DFT results

LiBGeO4 (space group I-4), -1.2% biaxial strain parallel to (001) | PBEsol | calculated minimum vertical band gap: 5.034 eV
AgCoO2 (silver cobalt oxide) (space group R-3m), +4.5% shear, axes [0001] and [11-20] | PBE | E_strain: 1.471 meV per atom | tangential stress: 0.923 GPa
MoReSn2Te8 (space group P3m1) | rev-vdW-DF2 | ρ: 7.584 g/cm³ | mean nearest-neighbor separation: 2.896 Å | cell parameter a: 3.671 Å | unit-cell parameter c: 28.91 Å | average Te-site bond length (3 nearest neighbors): 2.899 Å
NaLiTaNbO6 (space group R3) | GLLB-SC | calculated bandgap: 5.6 eV
Li2CdSnPb2 (space group R3m) | MACE-MPA-0 (machine-learned potential) | E_form: -0.1 eV atom⁻¹
Cs2PbSnI6 (space group P4/m) | r²SCAN | calculated bandgap: 1.0 eV [lab value: CsPb0.5Sn0.5I3 (alloy, Pnma): band gap 1.34 eV (film, optical absorption)]
IrCo (space group R-3m), -0.8% biaxial strain in the (11-20) plane | PBEsol | net spin moment: 0.0 μ_B/atom
rock-salt barium sulphide, uniaxially strained by +2% along [110] | PW91 | E_strain: 2.223 meV per atom | applied uniaxial stress (σ > 0 for tension): 1.091 GPa
RhCo4Ni2 (space group R3m), +3% biaxial strain in the (0001) plane | PBE | out-of-plane strain normal to (0001): -1.740 %
ordered CdS0.5Te0.5 (space group P3m1), uniaxially strained by +1% along [11-20] | Stillinger-Weber (force field) | mean atomic volume: 29 Å³ per atom
Ba2LaTaO6 (space group C2/m), +1% biaxial strain parallel to (001) | PBEsol (remark: doubtful) | average electron effective mass: 0.75 m_e
cubic spinel germanium(IV) nitride | PBE | Voigt–Reuss–Hill shear modulus: 157.7 GPa | Hill Young's modulus EH: 379.1 GPa | second-order elastic constant C11: 346.8 GPa | second-order elastic constant C12: 145.0 GPa | second-order elastic constant C44: 212.7 GPa [lab value: shear modulus 188 GPa (laser ultrasonics)]
ScTaReZn (space group F-43m) | PBEsol | density of states within about 0.2 eV of the Fermi energy: 0.636 states/eV per atom | Fermi-surface average of vF: 3.331 10⁵ m/s
Pb2SnSe3 (space group P-3m1) | PBEsol (remark: doubtful) | second-order elastic constant C44: 49.64 GPa | Voigt-Reuss-Hill Poisson ratio ν_VRH: 0.260 | polycrystalline longitudinal elastic wave velocity vl: 3.534 km/s | shear sound speed (polycrystalline): 2.012 km/s | Debye temperature from elastic constants: 220.1 K
WCoAl2 (space group P4/mmm) | PBE | density of states within about 0.2 eV of the Fermi energy: 0.558 states/eV per atom | Fermi-surface average of vF: 3.953 10⁵ m/s
WMoCuAl5 (space group P4/mmm), +2.25% shear, axes [110] and [001] | PW91 | density of states within about 0.2 eV of the Fermi energy: 0.117 states/eV per atom